Task: estimate the MEAM (force field) result for CoCu (#65) (2 GPa).
Answer: volume per atom 11.6 Å3/atom

Task: estimate the vdW-DF-cx result for MnFe2Ni (P4/mmm) (+0.8% biaxial strain in the (001) plane) (remark: doubtful).
Answer: net magnetic moment μ 0.72 μB per atom

Q: What does DFT (LDA) give for GePbC2 (P3m1)?
A: The volume per atom is 15.0 Å3/atom.

Q: What does r²SCAN+rVV10 give for Mo (Im-3m) (+1.2% uniaxial strain along [001])?
A: The electronic density of states near the Fermi level (within about 0.2 eV) is 0.568 states/eV per atom, the average electron speed at the Fermi level is 8.358 10⁵ m/s, the energy relative to the unstrained structure is 3.092 meV atom⁻¹ and the σ$_{uniaxial}$ (tensile > 0) is 5.099 GPa.

Q: What does DFT (LDA) give for zinc-blende PbTe?
A: The volume per atom is 45.6 Å3/atom.
In the lab, PbTe (Fm-3m) shows a volume of 33.73 Å³/atom (diffraction).

Task: estimate the OFR2 result for beta-ZrSi (-3% [001] uniaxial strain).
Answer: electronic density of states near the Fermi level (within about 0.2 eV) 0.262 states/eV per atom and average electron speed at the Fermi level 4.979 10⁵ m/s

Task: estimate the vdW-DF2 result for FeNiSe$_2$ (#58).
Answer: net magnetic moment μ 0.49 μB per atom

Q: What does HSEsol give for Mn$_2$IrRh$_2$PtAl$_2$ (#115) (33% unlike-species pairs, P$\bar{4}$m2 ordering)?
A: The electronic density of states near the Fermi level (within about 0.4 eV) is 0.136 states/eV per atom, the degree of spin polarisation around E$_F$ is 18.18 % and the largest atomic spin magnetic moment is 4.165 μB.

Q: What does HISS give for URh2Sn2 (I4/mmm) (remark: not the ground state)?
A: The electronic density of states near the Fermi level (within about 0.4 eV) is 0.324 states/eV per atom and the largest atomic spin magnetic moment is 2.913 μB.

Q: What does HSE06+D3 give for Ga3AlSe2S2 (P3m1) (+1.2% uniaxial strain along [1-100])?
A: The strain averaged over the two transverse directions is -0.228 %.

Q: What does PBEsol+DMFT give for FePt$_6$Ag (#139)?
A: The largest long-lived d-shell local moment in the paramagnetic state is 2.962 μB and the largest unscreened (instantaneous) d-shell local moment is 3.106 μB.

Task: estimate the GW (G0W0 from HSE06) result for BaSrAl$_4$Se$_4$Te$_4$ (#21).
Answer: strong-absorption onset (α = 10 μm⁻¹) 4.477 eV, spectral reflectance at 589 nm 16.23 %, RI at 589 nm 2.350, extinction coefficient at 589 nm 0.000, RI at 193 nm 2.825 and extinction coefficient at 193 nm 1.997